Calculated properties

Calculations on CuCo2BiO4 (space group C2/m) with MACE-MPA-0 (machine-learned potential) (remark: without LO-TO splitting) yield a highest optical phonon frequency at Γ of 561 cm⁻¹. Calculations on PtNi3Ga4 (space group Cmmm) with GGA-PBEsol (remark: without LO-TO splitting) yield a highest optical phonon frequency at Γ of 252 cm⁻¹. Calculations on WMoS2Se2 (space group P-6m2) (+3.6% biaxial strain in the (0001) plane) with rev-vdW-DF2 (remark: without LO-TO splitting) yield a highest optical phonon frequency at Γ of 428 cm⁻¹. Calculations on L10 NiFe (space group P4/mmm) (at 10 GPa) with GGA-PBEsol (remark: without LO-TO splitting) yield a highest optical phonon frequency at Γ of 325 cm⁻¹. Calculations on Ge2ZrTiO6 (space group Amm2) with MACE-MPA-0 (machine-learned potential) (remark: without LO-TO splitting) yield a highest optical phonon frequency at Γ of 654 cm⁻¹. With EAM (force field), we obtain for Fe2PtPd (space group P4/mmm) (remark: without LO-TO splitting) a highest optical phonon frequency at Γ of 240 cm⁻¹. Calculations on MgSe (space group P6_3mc) (on the lattice of MgS) with GGA-PBE (remark: without LO-TO splitting) yield a highest optical phonon frequency at Γ of 378 cm⁻¹. Calculations on B2 CoAl (space group Pm-3m) with GGA-PBE (remark: without LO-TO splitting) yield a highest optical phonon frequency at Γ of 328 cm⁻¹. Calculations on B4N3P (space group Pmm2) with LDA (remark: without LO-TO splitting) yield a highest optical phonon frequency at Γ of 1561 cm⁻¹. Calculations on CdZnS2 (space group R3m) with GGA-PBE (remark: without LO-TO splitting) yield a highest optical phonon frequency at Γ of 308 cm⁻¹. Calculations on a sheet of VTe2 (on the lattice of TaTe2) with GGA-PBE (remark: without LO-TO splitting) yield a highest optical phonon frequency at Γ of 265 cm⁻¹. Calculations on CrN (space group P-6m2) with GGA-PBE (remark: without LO-TO splitting) yield a highest optical phonon frequency at Γ of 575 cm⁻¹. In experiments on CrN (Fm-3m), the highest zone-centre phonon is 403 cm⁻¹ (film, 300 K, far-infrared ellipsometry). With GGA-PBEsol, we obtain for SnGe2S3 (space group Cm) (remark: doubtful: it relaxed to a cell whose proportions differ from the given one's by over 8%; without LO-TO splitting) a highest optical phonon frequency at Γ of 259 cm⁻¹. Calculations on YSc2N3 (space group P-3m1) (+1.6% uniaxial strain along [1-100]) with PET-OMAD-S+D3(BJ) (machine-learned potential) (remark: without LO-TO splitting) yield a highest optical phonon frequency at Γ of 642 cm⁻¹. With PET-OMat-S (machine-learned potential), we obtain for TiNiSi (space group F-43m) (remark: without LO-TO splitting) a highest optical phonon frequency at Γ of 334 cm⁻¹. Calculations on Cd3Bi2S2Cl8 (space group C2/m) with LDA (remark: without LO-TO splitting) yield a highest optical phonon frequency at Γ of 359 cm⁻¹. Calculations on rutile TiO2 (space group P4_2/mnm) (-2% biaxial strain in the (001) plane) with GGA-PBEsol (remark: without LO-TO splitting) yield a highest optical phonon frequency at Γ of 832 cm⁻¹. In experiments on unstrained TiO2 (rutile, P42/mnm), the highest zone-centre phonon is 826 cm⁻¹ (Raman). Calculations on TiTaNbCo9 (space group P4mm) with MACE-MPA-0 (machine-learned potential) (remark: without LO-TO splitting) yield a highest optical phonon frequency at Γ of 272 cm⁻¹. Calculations on InGaN2 (space group P3m1) with GGA-PBEsol (remark: without LO-TO splitting) yield a highest optical phonon frequency at Γ of 647 cm⁻¹. Calculations on HgZnSe2 (space group P3m1) with GGA-PBEsol (remark: without LO-TO splitting) yield a highest optical phonon frequency at Γ of 207 cm⁻¹. Calculations on RhNi4 (space group R-3m) with PET-OMat-S (machine-learned potential) (remark: without LO-TO splitting) yield a highest optical phonon frequency at Γ of 285 cm⁻¹. With GFN1-xTB (tight binding), we obtain for Ti (space group P6/mmm) (-0.5% uniaxial strain along [11-20]) (remark: without LO-TO splitting) a highest optical phonon frequency at Γ of 283 cm⁻¹. With GFN1-xTB (tight binding), we obtain for Ge5Si3 (space group P3m1) (at 2 GPa) (remark: without LO-TO splitting) a highest optical phonon frequency at Γ of 449 cm⁻¹. Calculations on ZnSiN2 (space group R3m) with GGA-PBEsol (remark: without LO-TO splitting) yield a highest optical phonon frequency at Γ of 999 cm⁻¹.